Task: estimate the r2SCAN meta-GGA result for Al<sub>5</sub>In<sub>6</sub>GeP<sub>10</sub>Sb<sub>2</sub> (Cm) (far pair).
Answer: electronic density of states near the Fermi level (within about 0.4 eV) 0.111 states/eV per atom

Q: What does r2SCAN+D3(BJ)+SOC give for vanadium at the tungsten position (site 2 of 3) in W<sub>3</sub>Ta<sub>3</sub>C<sub>2</sub>N<sub>4</sub> (P3m1) (8.33% V)?
A: The electronic density of states near the Fermi level (within about 0.4 eV) is 0.137 states/eV per atom.

Q: What does OFR2 give for a neutral Pd<sub>In</sub> center in PdCu<sub>4</sub>In intermetallic (F-43m) (24-atom cell)?
A: The electronic density of states near the Fermi level (within about 0.4 eV) is 0.393 states/eV per atom.

Q: What does HSE06 hybrid DFT give for Y3Cu4Si4 (C2/m)?
A: The electronic density of states near the Fermi level (within about 0.4 eV) is 0.178 states/eV per atom.

Q: What does r2SCAN meta-GGA give for an Au<sub>Fe</sub> center (next to 8 Fe) in iron germanide (Fe<sub>3</sub>Ge) (Fm-3m) (1 in 24)?
A: The electronic density of states near the Fermi level (within about 0.4 eV) is 0.720 states/eV per atom, the electron spin polarization in an energy window around E<sub>F</sub> is -45.49 %, the total spin magnetic moment of the cell is 51.79 μB and the largest single-site spin moment (m<sub>max</sub>) is 2.621 μB.

Task: estimate the r2SCAN+D3(BJ)-ATM result for ruthenium palladium arsenide (RuPdAs) (F-43m).
Answer: electronic density of states near the Fermi level (within about 0.4 eV) 0.471 states/eV per atom

Q: What does SCAN give for Pb<sub>4</sub>Si<sub>4</sub>Ge<sub>3</sub>C<sub>5</sub> (Imm2)?
A: The electronic density of states near the Fermi level (within about 0.4 eV) is 0.222 states/eV per atom.

Q: What does DFT (PBEsol) give for a neutral V<sub>Co</sub> center (next to 8 Ga) in Co<sub>4</sub>ZnGa<sub>3</sub> intermetallic (P4/mmm) (32-atom cell) (remark: doubtful: the average over energy may be far from the value at the Fermi level itself, and can even change the other way)?
A: The electronic density of states near the Fermi level (within about 0.4 eV) is 0.598 states/eV per atom.

Q: What does HSE06 hybrid DFT give for a neutral V<sub>Te</sub> center (next to 2 Rh, 1 Ru and 1 Te) in ruthenium rhodium telluride (RuRhTe<sub>4</sub>) (P2<sub>1</sub>/c) (24-atom cell)?
A: The electronic density of states near the Fermi level (within about 0.4 eV) is 0.304 states/eV per atom.

Q: What does r2SCAN meta-GGA give for lanthanum nickel gold arsenide (La<sub>2</sub>Ni<sub>3</sub>AuAs<sub>4</sub>) (P-4m2)?
A: The electronic density of states near the Fermi level (within about 0.4 eV) is 0.436 states/eV per atom.

Task: estimate the HSE06 hybrid DFT result for Ca<sub>2</sub>RhPt<sub>3</sub> intermetallic (R-3m).
Answer: electronic density of states near the Fermi level (within about 0.4 eV) 0.396 states/eV per atom

Task: estimate the DFT (PBEsol) result for Hf substituting for Ti in TiNb2Al2 (P4/mbm) (1 in 6).
Answer: electronic density of states near the Fermi level (within about 0.4 eV) 0.750 states/eV per atom

Task: estimate the DFT (PBEsol) result for Fe11Si (Cmmm).
Answer: electronic density of states near the Fermi level (within about 0.4 eV) 0.908 states/eV per atom, electron spin polarization in an energy window around E<sub>F</sub> 20.91 %, polycrystalline shear modulus in the Voigt-Reuss-Hill approximation 109.3 GPa, VRH-averaged elastic modulus E 280.9 GPa, largest single-site spin moment (m<sub>max</sub>) 2.368 μB and Voigt-Reuss-Hill Poisson ratio ν<sub>VRH</sub> 0.285

Task: estimate the HISS result for Fe<sub>2</sub>Cu<sub>2</sub>Ba<sub>3</sub>O<sub>5</sub>Se<sub>2</sub> (Fmmm) (remark: not the ground state).
Answer: electronic density of states near the Fermi level (within about 0.4 eV) 0.008 states/eV per atom and largest single-site spin moment (m<sub>max</sub>) 4.124 μB

Task: estimate the HISS result for GaAl2C (P63/mmc) (remark: doubtful).
Answer: electronic density of states near the Fermi level (within about 0.4 eV) 0.133 states/eV per atom

Task: estimate the HSE06 hybrid DFT result for Ti substituting for Nb in TaNb2Mo3 (P4/mmm) (1 in 8).
Answer: electronic density of states near the Fermi level (within about 0.4 eV) 0.706 states/eV per atom

Task: estimate the DFT (PBEsol) result for Co<sub>2</sub>Pt<sub>2</sub>SiGe (P4mm).
Answer: electronic density of states near the Fermi level (within about 0.4 eV) 0.904 states/eV per atom and largest single-site spin moment (m<sub>max</sub>) 0.000 μB

Task: estimate the r2SCAN+SOC result for a Cd<sub>Zn</sub> center (site 1 of 2) in zinc (R-3m) (8.33% Cd) (remark: doubtful: the result may owe much to the strain of another method's geometry).
Answer: electronic density of states near the Fermi level (within about 0.4 eV) 0.192 states/eV per atom

Q: What does HSE06 hybrid DFT give for AgGa<sub>3</sub>Al intermetallic (P6<sub>3</sub>mc) (remark: doubtful)?
A: The electronic density of states near the Fermi level (within about 0.4 eV) is 0.281 states/eV per atom.

Q: What does DFT-LDA give for lanthanum nickel germanide (LaNiGe<sub>3</sub>) (I4mm)?
A: The electronic density of states near the Fermi level (within about 0.4 eV) is 0.281 states/eV per atom.

Task: estimate the r2SCAN+D4 result for a neutral H<sub>i</sub> center in ordered InAs<sub>0.6</sub>Sb<sub>0.4</sub> (C2/m) (30-atom cell).
Answer: electronic density of states near the Fermi level (within about 0.4 eV) 0.442 states/eV per atom

Task: estimate the optB86b-vdW result for Fe3Si (Fm-3m).
Answer: electronic density of states near the Fermi level (within about 0.4 eV) 0.949 states/eV per atom, electron spin polarization in an energy window around E<sub>F</sub> 21.38 % and largest single-site spin moment (m<sub>max</sub>) 2.424 μB
In the lab, Fe3Si (Fm-3m) shows an ordered moment of 2.4 μB (for Fe).

Q: What does v2-sregTM give for TaPd<sub>2</sub> intermetallic (Immm)?
A: The electronic density of states near the Fermi level (within about 0.4 eV) is 0.589 states/eV per atom.

Task: estimate the DFT (PBEsol) result for yttrium osmium nickel silicide (Y<sub>2</sub>OsNiSi<sub>4</sub>) (Pm).
Answer: electronic density of states near the Fermi level (within about 0.4 eV) 0.462 states/eV per atom

Q: What does r2SCAN meta-GGA give for a Ti<sub>V</sub> center (site 3 of 4) in Nb<sub>2</sub>V<sub>2</sub>C<sub>3</sub>Si (P3m1) (25% Ti)?
A: The electronic density of states near the Fermi level (within about 0.4 eV) is 0.460 states/eV per atom.

Q: What does HISS give for Ag<sub>9</sub>Zn<sub>2</sub>Ga intermetallic (P4/mmm)?
A: The electronic density of states near the Fermi level (within about 0.4 eV) is 0.238 states/eV per atom.

Task: estimate the LDA (VWN) result for a neutral Cu-on-Pd antisite in V3PdCu (I4mm) (25-atom cell).
Answer: electronic density of states near the Fermi level (within about 0.4 eV) 0.917 states/eV per atom

Task: estimate the DFT (PBEsol) result for a neutral N<sub>i</sub> center in YCaTeSe (R3m) (28-atom cell).
Answer: electronic density of states near the Fermi level (within about 0.4 eV) 0.290 states/eV per atom

Task: estimate the vdW-DF-C09 result for Sc3Pd2NiSn3 (P-62m).
Answer: electronic density of states near the Fermi level (within about 0.4 eV) 0.401 states/eV per atom

Task: estimate the DFT (PBEsol) result for a P<sub>As</sub> center in vanadium manganese arsenide (VMn<sub>2</sub>As) (Fm-3m) (1 in 8).
Answer: electronic density of states near the Fermi level (within about 0.4 eV) 0.526 states/eV per atom

Task: estimate the SOGGA result for a neutral Sn<sub>Au</sub> center (9-fold site) in BaAu<sub>2</sub>AlSn intermetallic (P4/nmm) (30-atom cell) (remark: doubtful: a label or description may not fit the structure that was computed).
Answer: electronic density of states near the Fermi level (within about 0.4 eV) 0.503 states/eV per atom

Task: estimate the HSE06 hybrid DFT result for a Ca<sub>Ru</sub> center in pyrite-type ruthenium dioxide (1 in 8).
Answer: electronic density of states near the Fermi level (within about 0.4 eV) 0.311 states/eV per atom